Computed values

compound & symmetry & system & theory & remark & result & measured \\
\hline
NiP3Si2 & Imm2 & +3% uniaxial strain along [100], other dimensions held & LDA & doubtful & strain energy 8.930 meV per atom & - \\
Hf3VC4 & Pm-3m & - & LDA & - & DOS near EF (about ±0.4 eV) 0.339 states/eV per atom; polycrystalline shear modulus in the Voigt-Reuss-Hill approximation 195.1 GPa; isotropic Young's modulus in the Voigt–Reuss–Hill (VRH) scheme 471.5 GPa; mixing enthalpy with respect to Fm-3m HfC and Fm-3m VC 133.7 meV per atom; Poisson's ratio (Voigt–Reuss–Hill average) 0.208; speed of sound (longitudinal, polycrystalline) 6.704 km/s & - \\
O2RbSb & C2/c & - & r2SCAN & - & V/N 21.1 Å³/atom & - \\
AgNCO & P21/m & - & HSE06+D3 & without LO-TO splitting & highest-frequency Γ mode without LO–TO splitting 2305 1/cm & highest zone-centre phonon 2152 cm⁻¹ (powder, FT-IR absorption) \\
CSi9 & I-4 & - & HSE06 & - & calculated band gap 1.35 eV & - \\
HfPt3B (hafnium platinum boride) & Pm-3m & - & r2SCAN & doubtful; without LO-TO splitting & highest-frequency Γ mode without LO–TO splitting 482 1/cm & - \\
ZrCu2Ga intermetallic & Fm-3m & -2.25% uniaxial strain along [111] & r2SCAN+rVV10+SOC & - & V/N 14.5 Å³/atom & - \\
Ag2MgS4Si & I-42m & - & r2SCAN & - & ΔEf -0.77 eV atom⁻¹ & - \\
dehydroxylated pyrophyllite (Al2Si4O11) & P-1 & - & evGW@r2SCAN & - & calculated direct gap Eg,dir 8.394 eV & - \\
Au4AgIn intermetallic & C2/m & - & r2SCAN & - & DOS near EF (about ±0.2 eV) 0.291 states/eV per atom & - \\
YInGaAlSb4 & Pm & - & PET-OMAD-S (machine-learned potential) & without LO-TO splitting & highest-frequency Γ mode without LO–TO splitting 300 1/cm & - \\
TaNb3Ni2 intermetallic & Amm2 & -2.4% biaxial strain in the (100) plane, other dimensions held & HISS & - & DOS near EF (about ±0.2 eV) 0.559 states/eV per atom; strain energy 25.18 meV per atom; avg. in-plane stress (+ = tension) -11.90 GPa & - \\
Sc2InAlN4 (scandium indium aluminum nitride) & R3m & +1.5% biaxial strain in the (0001) plane & PET-OMAD-S (machine-learned potential) & - & V/N 11.0 Å³/atom & - \\
MgLaZn2Ga & I-4m2 & - & HSE06 & - & calculated band gap 0.00 eV & - \\
fluorite-type barium fluoride & - & +1.6% biaxial strain in the (110) plane, other dimensions held & PET-OMat-S (machine-learned potential) & - & lowest zone-centre optic mode frequency (negative when imaginary) 153.6 1/cm & - \\
ZrCoNiZn intermetallic & F-43m & +0.5% uniaxial strain along [111] & PET-OMat-S (machine-learned potential) & - & V/N 14.0 Å³/atom & - \\
rock-salt barium telluride & Fm-3m & +1.5% biaxial strain in the (001) plane, other dimensions held & RS-DDH & - & calculated band gap 2.62 eV & - \\
YHfRuAg intermetallic & P4mm & - & PET-MAD-S 1.6 (machine-learned potential) & - & bulk modulus B 99 GPa & - \\
AgCuF6 (silver copper fluoride) & R-3 & +1.2% biaxial strain in the (11-20) plane & r2SCAN & doubtful: two programs disagree under PBEsol & calculated band gap 0.98 eV & - \\
InN & F-43m & - & HSE06 & - & calculated band gap 0.48 eV & band gap 0.61 eV (zincblende, direct) \\
GaBrI2 & C2/m & at 3 GPa & rVV10 & - & calculated direct gap Eg,dir 1.749 eV & - \\
Ti2SnS6 & P-3m1 & - & LAK & doubtful: it includes the strain energy of another functional's geometry & ΔEf -1.15 eV atom⁻¹ & - \\
HfTaTiSi6 (hafnium tantalum titanium silicide) & P2 & - & PBEsol & - & bulk modulus B 166 GPa & - \\
VNi intermetallic & P4/mmm & - & HSE06 & - & lowest zone-centre optic mode frequency (negative when imaginary) 193.7 1/cm & - \\
In2AlN3 (indium aluminum nitride) & P3m1 & -0.5% uniaxial strain along [0001] & HSE06 & - & calculated direct gap Eg,dir 1.397 eV & - \\
L12 Pd3V & - & - & WC & not the ground state; doubtful & magnetic moment per atom 0.31 Bohr magnetons per atom & - \\
SrRhGe3 (strontium rhodium germanide) & I4mm & - & LDA & - & V/N 19.4 Å³/atom & - \\
LaCaNiCu intermetallic & Amm2 & - & r2SCAN & - & ρ_calc 5.383 g/cm3; average nearest-neighbour interatomic distance 2.760 Å; lattice parameter a 4.141 Å; b 3.997 Å; c-axis length 11.23 Å; average distance from the Ca site to its 7 nearest neighbors 3.066 Å & - \\
Cu3Ni intermetallic & P6_3/mmc & on the lattice of Cu3Al & r2SCAN & - & average nearest-neighbour interatomic distance 2.559 Å; average distance from the Ni site to its 12 nearest neighbors 2.571 Å & - \\
scheelite-type zirconium germanate & - & +1.5% biaxial strain in the (001) plane & rigid-ion Morse (force field) & - & V/N 10.7 Å³/atom & unstrained ZrGeO4 (I41/a): volume 10.41 Å³/atom (diffraction) \\
AuTlBr4 (gold thallium bromide) & C2/m & -0.75% biaxial strain in the (010) plane & CAM-B3LYP & - & calculated band gap 4.04 eV & - \\
tin dioxide (SnO2) & I-4 & - & PBEsol & - & calculated direct gap Eg,dir 2.381 eV & SnO2 (tetragonal, P42/mnm): band gap 3.6 eV \\